DFT results

Compound & Symmetry & System & measured & Functional & Remark & Result \\
\hline
monoclinic Sr$_3$Al$_2$As$_3$P & C2 & - & - & DFT (r2SCAN) & - & atomic volume 26.4 Å³/atom \\
orthorhombic Au$_2$AgBi$_3$In$_2$ & C222 & - & - & optB88-vdW & doubtful: it includes the strain energy of another functional's geometry & ΔH$_f$ 0.08 eV atom⁻¹ \\
orthorhombic NbAuLi & Cmme & - & - & DFT (r2SCAN) & - & atomic volume 16.9 Å³/atom \\
Hf4ZrS9Te & P3m1 & +3% uniaxial strain along [11-20] & - & HSE06+D3(BJ) & - & atomic volume 22.3 Å³/atom \\
NiP2 & Pnnm & - & NiP2 (C2/c): volume = 14.59 Å³/atom (diffraction) & DFT (PBEsol) & - & atomic volume 13.4 Å³/atom \\
Zr2CO & P4/mmm & - & - & r2SCAN-L & - & atomic volume 12.5 Å³/atom \\
monoclinic Rb$_2$NaGaI$_4$ & P2/m & - & - & r2SCAN+SOC & - & ΔH$_f$ -1.39 eV atom⁻¹ \\
CaYSn2 & P4/mmm & - & - & DFT (PBEsol) & - & lowest optical phonon frequency at Γ (imaginary shown as negative) 83.81 cm⁻¹ \\